| formula | space group | system | theory | result | measured |
|---|---|---|---|---|---|
| AgCuGa2O4 | P-6m2, hexagonal | -3.6% biaxial strain in the (0001) plane | LDA+U | average volume per atom 10.4 Å³ per atom | - |
| zircon scandium vanadate | - | - | M08-SO | theoretical Eg (direct) 7.380 eV | optical gap 3.49 eV (77 K, lowest band of the luminescence excitation spectrum) |
| TaZnNi | P63/mmc, hexagonal | - | HISS | lowest zone-center optical phonon frequency (negative if imaginary) 89.39 cm^-1 | - |
| CaCdRuZn3 | R3m, rhombohedral | - | r2SCAN | density 7.232 g/cm^3; average nearest-neighbour interatomic distance 2.708 Å; Ca–neighbour distance averaged over the 16 closest atoms 3.125 Å; Cd–neighbour distance averaged over the 16 closest atoms 3.125 Å | - |